First-principles data

* Cs2PtC2 (space group P-3m1), -1.5% biaxial strain in the (10-10) plane: PET-OMat-S (machine-learned potential) volume 29.5 Å³ per atom [measured: unstrained Cs2PtC2 (P-3m1): volume 28.71 Å³/atom (diffraction)]
* Ge3Si2 (space group R-3m, no. 166), +2.4% (0001) biaxial strain: r2SCAN volume 22.6 Å³ per atom
* PbSiC2 (space group R3m, no. 160): LDA volume 13.9 Å³ per atom
* Li2GeTeO6 (space group R3): PET-OMat-S (machine-learned potential) volume 9.8 Å³ per atom
* NiAs-type CrTe (space group P63/mmc), +1% biaxial strain in the (0001) plane: PBE (remark: not the ground state) volume 22.5 Å³ per atom [measured: unstrained CrTe (P63/mmc): volume 21.31 Å³/atom (diffraction)]
* FeB3N4 (space group P-6m2), at 1 GPa: PBE+D3(BJ) volume 9.9 Å³ per atom
* Cd2SeTe (space group P3m1, no. 156): LDA volume 30.2 Å³ per atom
* GeBiSbS4 (space group I-4m2, no. 119): PBEsol volume 23.3 Å³ per atom
* Ti3Mo3Co7 (space group R3m), -1.5% biaxial strain in the (11-20) plane: MACE-MPA-0 (machine-learned potential) volume 12.7 Å³ per atom
* rhombohedral BaTiO3, -1.6% (0001) biaxial strain: PET-MAD-S 1.6 (machine-learned potential) volume 12.7 Å³ per atom [measured: unstrained BaTiO3 (R3m): volume 12.83 Å³/atom (diffraction)]
* CdHgS2 (space group Cm), +1% uniaxial strain along [100]: r2SCAN volume 25.9 Å³ per atom
* InGa2Sb2As (space group Cm, no. 8): r2SCAN volume 28.7 Å³ per atom